Computed values

With r2SCAN + SOC, we obtain for Y2PdO4 (space group Pbca, No. 61) a r2SCAN gap with the coupling of 0.64 eV.
In experiments on IrSi3P3 (Cm), the smallest direct gap is 1.8 eV (powder, diffuse reflectance). Calculations on IrSi3P3 (space group P1, No. 1) with r2SCAN + SOC yield a r2SCAN gap with the coupling of 1.10 eV.
Calculations on TlSc(SeO4)2 (space group C2/m, No. 12) with r2SCAN + SOC yield a r2SCAN gap with the coupling of 4.04 eV.
With r2SCAN + SOC, we obtain for Fr2BeH4 (space group Pnma, No. 62) a r2SCAN gap with the coupling of 4.47 eV.
With r2SCAN + SOC, we obtain for C14H14S2 (space group P21, No. 4) a r2SCAN gap with the coupling of 3.79 eV.
With r2SCAN + SOC, we obtain for K3AlTe3 (space group P21/c, No. 14) a r2SCAN gap with the coupling of 2.54 eV.
With r2SCAN + SOC, we obtain for C16H14CdO7 (space group P-1, No. 2) a r2SCAN gap with the coupling of 3.03 eV.
With r2SCAN + SOC, we obtain for K3P (potassium phosphide) (space group P63/mmc, No. 194) a r2SCAN gap with the coupling of 0.64 eV.
Calculations on Cs2CaCuBr5 (space group Cmc21, No. 36) with r2SCAN + SOC yield a r2SCAN gap with the coupling of 2.58 eV.
Calculations on C11H13NO (space group P21, No. 4) with r2SCAN + SOC yield a r2SCAN gap with the coupling of 3.96 eV.
With r2SCAN + SOC, we obtain for Rb2Se2S (space group Cmc21) a r2SCAN gap with the coupling of 1.18 eV.
Calculations on CuCoS2 (space group P21/m) with r2SCAN + SOC yield a r2SCAN gap with the coupling of 0.52 eV.